Computed values

We ran r2SCAN meta-GGA on BaAlSnH in P3m1 and found that its formation energy is -0.62 eV/atom. When Ti$_2$Cu$_3$Ag$_3$ in Pmm2 (1 + 1 superlattice) is calculated with MS0, the density of states within about 0.4 eV of the Fermi level is 0.589 states/eV per atom. We ran BEEF-vdW on Sc2Os3Co in R-3m (remark: doubtful: it includes the strain energy of another functional's geometry) and found that its formation energy is -0.35 eV/atom. When Cu$_2$CdGeSe$_2$S$_2$ in Fmm2 (1 + 1 superlattice) is calculated with GGA-PBEsol, the formation energy is -0.38 eV/atom. When ZrTiMn$_2$Co$_2$ in Imm2 (1 + 1 superlattice) is calculated with r2SCAN meta-GGA (remark: doubtful: it relaxed to a cell whose proportions differ from the given one's by over 8%), the bulk modulus is 129 GPa. We ran GGA-PBEsol on LaRuIrAsSi in P4mm (1 + 1 superlattice) and found that its density of states within about 0.4 eV of the Fermi level is 0.486 states/eV per atom. We ran r2SCAN meta-GGA on Zn$_2$CrWN$_4$ in P3m1 (2 + 2 superlattice) and found that its volume is 10.0 Å³/atom. We ran PET-OMat-S (machine-learned potential) on NaCl-type stannous selenide and found that its volume is 27.8 Å³/atom. Experiment gives SnSe (Fm-3m) a volume of 27.27 Å³/atom (diffraction). We ran HSE06+BSE on ZrGeO4 in Cmmm and found that its refractive index at 589 nm with excitons is 2.138. When Fe$_4$Co$_2$SiGe in Pmn2$_1$ (2 + 2 superlattice) is calculated with GGA-PBEsol, the density of states within about 0.4 eV of the Fermi level is 0.615 states/eV per atom, the spin polarisation near the Fermi level is 1.24 % and the largest spin moment on one atom is 2.615 μB. When Al$_2$SeS in Cmme (2 + 2 superlattice) is calculated with TASK, the electron effective mass is 0.42 m_e. When CoNi4Ir7 in Cmmm is calculated with PBEsol+DMFT, the calculated band gap is 0.00 eV. When Cr$_3$Mo$_3$Si$_2$ in R$\bar{3}$ (2 + 2 superlattice) is calculated with r2SCAN meta-GGA, the density is 7.988 g/cm³, the mean distance to the nearest neighbour is 2.363 Å, the lattice constant a is 6.660 Å, the lattice constant c is 16.24 Å, the mean distance from Cr to its 14 nearest neighbours is 2.715 Å and the mean distance from Mo to its 14 nearest neighbours is 2.751 Å. We ran r2SCAN meta-GGA on Ti$_4$ZnGaN$_2$ in P$\bar{6}$m2 (1 + 1 superlattice) and found that its volume is 13.0 Å³/atom. When Hf4GaGe in P4/mbm (2 + 2 superlattice) is calculated with r2SCAN meta-GGA, the volume is 19.3 Å³/atom. When rock-salt tantalum(IV) carbide is calculated with AM05, the density of states within about 0.4 eV of the Fermi level is 0.316 states/eV per atom. When SnPbBiSbO4Cl2 in Cm (2 + 2 superlattice) is calculated with GGA-PBEsol, the electron effective mass is 0.34 m_e. When BaCo$_3$Pb$_2$ in P6/mmm is calculated with DFT-LDA (remark: doubtful), the spin polarisation near the Fermi level is -20.81 % and the largest spin moment on one atom is 0.205 μB. We ran HSE06 hybrid DFT on TaNb2In in P2/c (2 + 2 superlattice) and found that its volume is 19.5 Å³/atom. We ran r2SCAN meta-GGA on Ba$_2$CuAgSb$_2$ in P$\bar{6}$m2 (1 + 1 superlattice) and found that its volume is 30.7 Å³/atom. When tungsten(IV) selenide (WSe$_2$) in R$\bar{3}$m is calculated with HSE06 hybrid DFT, the calculated band gap is 0.00 eV. Experimentally, WSe2 (P63/mmc) has a band gap of 1.16 eV (single crystal, indirect, photocurrent spectroscopy). When Pd$_3$Pt$_3$Cu$_4$ in P2/c (2 + 2 superlattice) is calculated with r2SCAN+D3(BJ)-ATM, the formation energy is -0.05 eV/atom. We ran EAM (force field) on Ta$_2$Cu$_3$Ni$_3$ in P$\bar{6}$m2 and found that its elastic constant C44 is 53.18 GPa, its highest zone-centre vibration of the computed cell is 282.4 cm⁻¹, its Poisson's ratio (Hill average) is 0.340, its longitudinal speed of sound in a polycrystal is 4.901 km/s, its transverse speed of sound in a polycrystal is 2.411 km/s and its elastic Debye temperature is 350.2 K. When BaSrCd$_2$Sb$_4$ in P4mm (3 + 3 superlattice) is calculated with r2SCAN meta-GGA, the volume is 31.3 Å³/atom. When Mg$_2$STe in I$\bar{4}$2d is calculated with HSE06 hybrid DFT, the formation energy is -1.26 eV/atom. When BaSrMg6Ag4 in Pmma (2 + 2 superlattice) is calculated with GGA-PBEsol, the formation energy is -0.20 eV/atom. When Hf$_2$CuPd in Pmm2 (3 + 3 superlattice) is calculated with PET-OMAD-S (machine-learned potential), the volume is 17.1 Å³/atom. We ran PET-OMat-S (machine-learned potential) on Zn$_4$S$_2$TeSe in P222$_1$ (2 + 2 superlattice) and found that its bulk modulus is 57 GPa. When Hf$_4$AgHgN$_2$ in P$\bar{3}$m1 (2 + 2 superlattice) is calculated with PET-OMAD-S (machine-learned potential), the formation energy is -1.05 eV/atom. We ran MGGAC on MoCoRhAl3 in P4/mmm (1 + 1 superlattice) and found that its density of states within about 0.4 eV of the Fermi level is 0.595 states/eV per atom. When NbPtSi in Pnma is calculated with HSE12, the volume is 15.0 Å³/atom. Experiment gives it a volume of 15.00 Å³/atom (diffraction). When Sr$_2$GaNbO$_6$ in Fm$\bar{3}$m is calculated with r2SCAN+rVV10 (remark: doubtful), the electron effective mass is 1.27 m_e.